First-principles data

Crystal, Symmetry, Case, experimental value, Functional, Result
jacutingaite (HgPt2Se3), -, -, HgPt2Se3 (C2/m): volume 23.82 Å³/atom (diffraction), r²SCAN+rVV10, average volume per atom 21.0 Å³ per atom
Zn4OS3, P-43m, -, -, DD-r²SCANH with spin-orbit coupling, "DD-r²SCANH direct–fundamental gap difference Eg,dir − Eg 0.00 eV"
orthorhombic Cu2GaTe3, Imm2, -, -, r²SCAN+rVV10, shear modulus 21 GPa; Young's modulus 56 GPa
monoclinic TaV5C3, C2/m, (1 0 -1) face, -, r2SCAN, vacuum work function 3.52 eV
rhombohedral Bi3InSe6, R3m, "neutral vacant selenium site, μ_Se at the Se-rich limit", -, HSE06+D3, formation energy E_f 1.96 eV
monoclinic CaTi4N6, C2/m, -, -, HSE06, calculated direct band gap 2.04 eV
monoclinic Ca2P2S6, P2_1/c, -, -, HSE06, calculated direct band gap 4.26 eV
monoclinic AlVO4, C2/m, -, -, r²SCAN+U, bulk modulus B 177 GPa